Simulation summary

We ran PBE+U on Fe2ZrO5 in Cmcm, no. 63 and found that its ΔEf is -2.49 eV per atom. When CaZn2PAs in P3m1, no. 156 is calculated with DFT-PBEsol, the conduction-band effective mass is 0.31 mₑ. We ran DFT-PBE on GeO2 in C2221, no. 20 and found that its average volume per atom is 17.0 Å³/atom. In experiments on GeO2 (P42/mnm), the volume is 9.26 Å³/atom (diffraction). We ran DFT-PBEsol on SrSnS3 in Pnma and found that its a-axis length is 8.121 Å, its cell parameter along the b axis is 3.868 Å, its c-axis length is 14.11 Å, its crystal density is 4.533 g/cm^3, its mean nearest-neighbour distance is 2.628 Å and its d_min(Sn–first shell) is 2.459 Å. We ran HSE06@PBE on K2TaNbO6 in P4/mmm, no. 123 (at 4 gigapascals) and found that its calculated Eg^dir is 3.920 eV. When MnGaSe2I in P2/m is calculated with DFT-PBEsol (remark: not the ground state), the average volume per atom is 25.5 Å³/atom. We ran DFT-PBE on MoCr2 in Fd-3m, no. 227 (lattice parameters set to TaCr2 values) and found that its electronic density of states near the Fermi level (within about 0.2 eV) is 1.688 states/eV per atom and its largest atomic spin magnetic moment is 0.001 μ_B. We ran DFT-PBEsol on ZrTi4V2N7 in R3m, no. 160 and found that its calculated energy band gap is 0.00 eV.